When 1T-WS2 is calculated with HISS+SOC, the calculated bandgap is 0.0 eV. As measured, WS2 (P63/mmc) has a band gap of 1.4 eV (indirect, bulk). We ran EV93 on LuVO4 (Cmcm) and found that its calculated bandgap is 3.4 eV. In the lab, LuVO4 (I41/amd) shows a band gap of 3.76 eV (optical absorption). We ran HSE06+D3(BJ) on monoclinic HfSn2S5Se (Cm) (under uniaxial strain of -4.5% in the [001] direction, other dimensions fixed) and found that its calculated bandgap is 1.5 eV. We ran HSE06+D3(BJ) on rhombohedral ZrTi2Se6 (R-3) ((0001)-plane biaxial strain: +3%) (remark: doubtful: the gap is so narrow that the bands may be crossed or inverted) and found that its calculated bandgap is 0.1 eV. When tetragonal AgHg2GaTe4 (I-42m) is calculated with optPBE-vdW, the calculated bandgap is 0.0 eV. We ran DFT (PBEsol) on Mg2Ge2As3P (C2) and found that its calculated bandgap is 0.9 eV. We ran r2SCANh on orthorhombic NaHS (Cmcm) and found that its calculated bandgap is 4.4 eV. We ran HSE03 on orthorhombic BeGePAs (I212121) and found that its calculated bandgap is 1.2 eV. We ran SCAN on trigonal NaCaLaF6 (P3) and found that its calculated bandgap is 7.7 eV. We ran hybrid DFT (HSE06) on hexagonal LuNiAs (P63/mmc) and found that its calculated bandgap is 0.0 eV. We ran DFT (PBEsol) on orthorhombic Ca2PdPtGe6 (Amm2) and found that its calculated bandgap is 0.0 eV. When cubic KSrHgP (F-43m) is calculated with r2SCAN+D3(BJ), the calculated bandgap is 1.1 eV.